ordered Ge1.5Si1.5N4 (Pm, No. 6) / r²SCAN / electron band mass: 0.36 m0
spherocobaltite (CoCO3) / HSE06 / total magnetic moment per atom: 0.0 μB per atom
Co3Ag3Sn2 (R-3m) / PBEsol / average volume per atom: 15 A^3/atom
ilmenite-type MnNiO3 (R-3), -2.4% biaxial strain in the (11-20) plane / r²SCAN / largest on-site spin moment: 2.668 μ_B [observed: unstrained MnNiO3 (R-3): ordered moment = 2.2 μB (for Mn, neutron diffraction)]
Sr2FeI6 (Fm-3m, No. 225) / LDA / average volume per atom: 32 A^3/atom
La4Fe3O10 (I4/mmm, No. 139) / PBE+U / largest on-site spin moment: 4.180 μ_B
RbKCrF6 (P63mc, No. 186) / r²SCAN / total magnetic moment per atom: 0.2 μB per atom
Si-XII, +1% uniaxial strain along [0001] / PBE / average volume per atom: 18 A^3/atom [observed: unstrained Si (Fd-3m): volume = 20.02 Å³/atom (300 K, diffraction)]
Nb4V2Ir6Zn (R-3m) / PBE / E_form: -0.4 eV/atom
grattarolaite (Fe3PO7), -1.2% biaxial strain in the (0001) plane / PBE (remark: not the ground state; doubtful) / hole eff. mass (directional harmonic avg.): 2.094 m0
AgSbSeTe (P3m1), -2% biaxial strain in the (0001) plane / MACE-MPA-0 (machine-learned potential) / strain energy: 4.765 meV atom⁻¹ / mean in-plane normal stress in the tension-positive convention: -1.421 GPa
RuWO5 (I4mm, No. 107), +2.25% shear strain between [100] and [001] / r²SCAN / electronic DOS in a window of about ±0.2 eV centered on the Fermi energy: 0.359 states/eV per atom / spin polarization near the Fermi level: -41.17 % / largest on-site spin moment: 0.747 μ_B
ordered Na0.5Li0.5Au (P4/mmm, No. 123), at 2 GPa / PBEsol / electronic DOS in a window of about ±0.2 eV centered on the Fermi energy: 0.271 states/eV per atom
Zr3Si3N8 (R-3m, No. 166) / HSE06@PBE / calculated lowest direct band-gap energy E_dir: 2.912 eV
Pb2ZrTiO6 (P4mm, No. 99) / PBEsol (remark: doubtful) / electron band mass: 0.84 m0
AlB2P3 (Cmcm), at 6 GPa / rev-vdW-DF2 / average volume per atom: 15 A^3/atom
SrSnS3 (R3m), at 1.5 GPa / HSE06@PBE / calculated lowest direct band-gap energy E_dir: 1.126 eV
PtReS2Se2 (P3m1, No. 156) / PBEsol / electronic DOS in a window of about ±0.2 eV centered on the Fermi energy: 0.749 states/eV per atom
ordered Sn0.5Ge0.5Se, two-dimensional crystal, +4% biaxial strain in its plane / PBE / hole eff. mass (directional harmonic avg.): 0.300 m0
Pd2CoNiSn2Si2 (Pm) / LAK (remark: doubtful: it includes the strain energy of another functional's geometry) / E_form: 0.0 eV/atom
Ge3SSeTe (P3m1, No. 156) / LDA / calculated lowest direct band-gap energy E_dir: 0.373 eV
K2NiF4-type Sr2TiO4, -0.75% biaxial strain in the (100) plane / r²SCAN (remark: without LO-TO splitting) / highest optical phonon frequency at Γ: 578 cm⁻¹ [observed: unstrained Sr2TiO4 (I4/mmm): highest zone-centre phonon = 578 cm⁻¹ (powder, Raman)]
Hf2Zr2NbN5 (R3m, No. 160) / PBE / E_form: -1.6 eV/atom
rocksalt AgCl, +3.38% shear strain between [110] and [001] / PBE / average nearest-neighbor distance: 2.805 Å / minimum first-shell coordination distance d_min of Cl: 2.805 Å / longest Cl bond length in the first coordination shell: 2.805 Å